optB88-vdW predicts that ordered WReSe₀.₅Te₃.₅ in Pm has an energy of formation of 0.02 eV/atom.

PBE gives VFeB₈ in P2/m a density of states within about 0.2 eV of the Fermi level of 0.257 states/eV per atom, a spin polarisation near the Fermi level of -28.67 % and a largest spin moment on one atom of 0.260 μB.

HSE06 gives Sc₂GaAl₂Sb₅ in Imm2 a theoretical band gap of 1.30 eV.

rev-vdW-DF2 gives CuPt-ordered GaP₀.₅As₀.₅ (remark: doubtful: it includes the strain energy of another functional's geometry) an energy relative to the P-4m2 order of 2.470 meV/atom.

WC predicts that HfTiCN in P3m1 has a density of states within about 0.2 eV of the Fermi level of 0.402 states/eV per atom and a mean Fermi velocity of 4.010 10⁵ m/s.

PET-OMAD-S (machine-learned potential) gives HfSe₂ in P4₂/nmc a volume of 23.1 Å³/atom.

PBE gives Mn₃SnN in R3̄m ((0001) in-plane biaxial strain of +2.4%) a net moment of 0.00 μB/atom. Experiment gives unstrained Mn3SnN (perovskite, Pm-3m) a saturation moment per atom of 0.396 μB (ferromagnetic, per Mn atom).

MACE-MPA-0 (machine-learned potential) gives Hf₂ZrC₂N in P3̄m1 an elastic constant C44 of 186.5 GPa, a Poisson's ratio (Hill average) of 0.215, a longitudinal speed of sound in a polycrystal of 6.877 km/s, a transverse speed of sound in a polycrystal of 4.142 km/s and an elastic Debye temperature of 588.2 K.

PBE gives Ti₂Mo₂CN in Cmmm a density of states within about 0.2 eV of the Fermi level of 0.709 states/eV per atom.

PBEsol gives LiAg₇ in Fm3̄m ([001]–[110] shear strain: +1.5%) a theoretical band gap of 0.00 eV.

PET-OMat-S (machine-learned potential) predicts that WN in P63mc has a volume of 10.2 Å³/atom. Experimentally, WN (P-6m2) has a volume of 10.23 Å³/atom (diffraction).

PBE+U gives Y₄CoO₇ in P1̄ a lattice constant a of 6.686 Å, a lattice constant b of 7.034 Å and a lattice constant c of 7.761 Å.

LDA gives ScVZn₂ in P4/mmm ([100]–[001] shear strain: +3.6%) a density of states within about 0.2 eV of the Fermi level of 1.071 states/eV per atom, a mean Fermi velocity of 1.851 10⁵ m/s, a spin polarisation near the Fermi level of 6.72 % and a largest spin moment on one atom of 0.840 μB.

PBEsol gives Ru5Pt3 in P-6m2 (+2.4% biaxial strain in the (0001) plane) a volume of 14.4 Å³/atom.

r²SCAN predicts that Al₃Sn in Pm3̄n (remark: doubtful: it includes the strain energy of another functional's geometry) has an energy of formation of 0.33 eV/atom.

PBE gives SrPd2As2 in I4/mmm a resistivity times mean free path, ρλ (along c) of 10.06 10⁻¹⁶ Ω m².

RPBE gives MnFe₂CoNi₈ in Pmm2 (uniaxial [010] strain of +2.4%) a theoretical band gap of 0.00 eV.

PBE predicts that TlGaSe₂ in I222 has a volume of 27.6 Å³/atom. In the lab, TlGaSe2 (I4/mcm) shows a volume of 26.01 Å³/atom (diffraction).

PBEsol predicts that GeTeO₄ in Cmmm has a static permittivity of 167.3.

r²SCAN predicts that SrSn₃ in Pm3̄m (remark: without LO-TO splitting) has a top optical phonon of 148 cm-1.

HSEsol gives PdN₆H₁₂O₄ in C2/m a theoretical smallest direct gap of 1.610 eV.

MACE-MPA-0 (machine-learned potential) gives HfTiN2 in P-6m2 a shear modulus (Hill average) of 159.8 GPa, a Young's modulus (Hill average) of 398.3 GPa, an elastic constant C11 of 503.2 GPa, an elastic constant C12 of 156.6 GPa, an elastic constant C13 of 118.5 GPa and an elastic constant C33 of 559.2 GPa.

PBEsol predicts that ordered Mg₀.₂₅Cd₀.₂₅Zn₀.₅O in Cm (uniaxial [010] strain of +3%) has a volume of 13.0 Å³/atom.

r²SCAN predicts that Co₄TiGeO₈ in Cm has a largest spin moment on one atom of 2.670 μB.